Q: What does DFT (PBE) give for a sheet of Bi5SbSe9?
A: The mean distance to the nearest neighbour is 2.885 Å, the height between the outermost atoms is 7.013 Å, the lattice constant a is 7.220 Å and the mean distance from the Se site to its first shell of neighbours is 2.982 Å.

Task: estimate the DFT (PBE) result for Sr2RuPbO6 [I4/m].
Answer: volume 14.5 Å³/atom

Task: estimate the hybrid DFT (HSE06) result for Y5GaN6 [P-6m2].
Answer: theoretical band gap 2.00 eV

Task: estimate the DFT (PBE) result for Ta2NbN3 [P-62m] (under uniaxial strain of +2% in the [0001] direction).
Answer: density of states within about 0.4 eV of the Fermi level 0.110 states/eV per atom

Task: estimate the PBE0@PBE result for W3MoS4Se4 [Cm] ((100) in-plane biaxial strain of +1.6%).
Answer: theoretical band gap 1.90 eV

Q: What does DFT (PBE) give for β-Mn2V2O7 [C2/m] ((100) in-plane biaxial strain of +3%) (remark: doubtful: the gap is so narrow that the bands may be crossed or inverted)?
A: The theoretical band gap is 0.13 eV.
In the lab, unstrained Mn2V2O7 (beta, monoclinic thortveitite-like, C2/m) shows a band gap of 1.75 eV (powder, UV-vis diffuse reflectance).

Task: estimate the LDA (VWN) result for MgCdTe2 [R-3m].
Answer: mean Fermi velocity 4.131 10⁵ m/s

Task: estimate the RPBE result for Eu2CdZn [P4/mmm] (at a pressure of 2 GPa).
Answer: largest spin moment on one atom 6.960 μB

Task: estimate the DFT (PBEsol) result for MoP [Fm-3m].
Answer: density 7.147 g/cm³, mean distance to the nearest neighbour 2.452 Å, lattice constant a 4.904 Å and shortest distance from Mo to another atom 2.452 Å
Experimentally, MoP (P-6m2) has a density of 7.34 g/cm³.

Task: estimate the LDA+SOC result for TiMoS2Se2 [P3m1].
Answer: density of states at the Fermi level 0.235 states/eV per atom

Q: What does PET-OMat-S (machine-learned potential) give for KLiNb2O6 [R3m]?
A: The volume is 17.3 Å³/atom.

Task: estimate the DFT (PBEsol) result for FeCo2Ga [Cmmm] ((001) in-plane biaxial strain of +3%).
Answer: volume 11.7 Å³/atom
In experiments on unstrained FeCo2Ga (Fm-3m), the volume is 11.80 Å³/atom (diffraction).

Task: estimate the DFT (PBEsol) result for NbTa3Si4 [Pmmm].
Answer: volume 15.5 Å³/atom

Task: estimate the PW91 result for TaMnH [Amm2].
Answer: density of states within about 0.2 eV of the Fermi level 0.478 states/eV per atom, mean Fermi velocity 4.921 10⁵ m/s, spin polarisation near the Fermi level 17.79 % and largest spin moment on one atom 1.518 μB

Task: estimate the non-SCC DFTB (tight binding) result for beta-quartz SiO2 ((10-10) in-plane biaxial strain of -0.75%).
Answer: energy relative to the unstrained cell 0.992 meV/atom and mean in-plane stress, positive in tension -1.636 GPa

Task: estimate the PET-OMat-S (machine-learned potential) result for beta-Ca3Al2N4 (under uniaxial strain of +2% in the [001] direction).
Answer: volume 13.7 Å³/atom
When unstrained Ca3Al2N4 (C2/c) is measured, the volume is 13.42 Å³/atom (293 K, diffraction).

Task: estimate the HSE06@PBE result for AsSbSeTe2 [R3m] (remark: doubtful: the step to a band edge, which was taken from another method's bands, may not hold here).
Answer: theoretical smallest direct gap 0.250 eV

Task: estimate the PET-MAD-S 1.6 (machine-learned potential) result for Hg2SSe [P3m1] ((0001) in-plane biaxial strain of -2.4%).
Answer: lowest optical phonon at the zone centre (negative if imaginary) 19.73 cm⁻¹

Q: What does GW (G₀W₀@PBE) give for Sc2InAlN4 [P2/m]?
A: The theoretical smallest direct gap is 2.719 eV.

Q: What does DFT (PBEsol) give for Pd2AuAgZn2 [P-6m2] (with the lattice vectors of Li2AuAgZn2)?
A: The density of states within about 0.2 eV of the Fermi level is 0.340 states/eV per atom.

Task: estimate the DFT (PBEsol) result for PbZrO3 [Amm2] (under uniaxial strain of +0.75% in the [010] direction) (remark: without LO-TO splitting).
Answer: highest zone-center phonon 549 cm-1

Task: estimate the CHGNet 0.3.0 (machine-learned potential) result for MnFeGe [P63/mmc] (+1% biaxial strain in the (0001) plane, other dimensions held).
Answer: energy relative to the unstrained cell 3.227 meV/atom and mean in-plane stress, positive in tension 3.922 GPa

Task: estimate the DFT (LDA) result for wurtzite AlAs ((0001) in-plane biaxial strain of -1.5%).
Answer: energy relative to the unstrained cell 5.580 meV/atom and mean in-plane stress, positive in tension -2.627 GPa

Task: estimate the PW91 result for Zn2SSe [R3m].
Answer: shear modulus (Hill average) 29.46 GPa, Young's modulus (Hill average) 77.19 GPa, elastic constant C11 110.5 GPa, elastic constant C12 47.65 GPa and elastic constant C13 42.01 GPa